First-principles data

formula & space group & case & method & remark & calculated electronic band gap [eV] & expt. \\
\hline
AuSeCl & P$\bar{1}$ & on the lattice of AuSCl & rVV10 & - & 0.28 & - \\
P2Te2S & R-3m & - & HSE06+D3(BJ) & - & 0.60 & - \\
YAlO$_{2}$S & P4mm & on the lattice of BiAlO2S & LMBJ & - & 4.59 & - \\
MgZn$_{3}$Te$_{4}$ & P3m1 & - & SCAN & - & 1.64 & MgZn3Te4 (alloy, F-43m): band gap 2.4 eV (UV-vis-NIR transmittance) \\
CuSiO$_{3}$ & Pmma & - & PBEsol+DMFT & not the ground state & 3.95 & CuSiO3 (dehydrated dioptase, R-3): band gap 3.52 eV (powder, 300 K, UV-VIS reflectance) \\
TaRh$_{7}$ & Fm$\bar{3}$m & - & rev-vdW-DF2 & - & 0.00 & - \\
SrMg2Bi2 & I4/mmm & +1% biaxial strain in the (001) plane & mBJ & - & 0.47 & - \\
In$_{2}$AlGaB$_{2}$P$_{6}$ & P1 & - & M06-SX & - & 1.28 & - \\
HfAl5 & Cmmm & +2% uniaxial strain along [001], other dimensions held & HSE & - & 0.00 & - \\
NaScTe$_{2}$ & P6$_{3}$/mmc & - & HSE & - & 1.39 & NaScTe2 (R-3m): band gap 1.2 eV (powder, optical absorption) \\
Pt$_{3}$Te$_{2}$ & R32 & - & r²SCAN & - & 0.00 & - \\
Zn$_{2}$GeS$_{4}$ & I$\bar{4}$2m & - & r²SCAN & - & 2.95 & - \\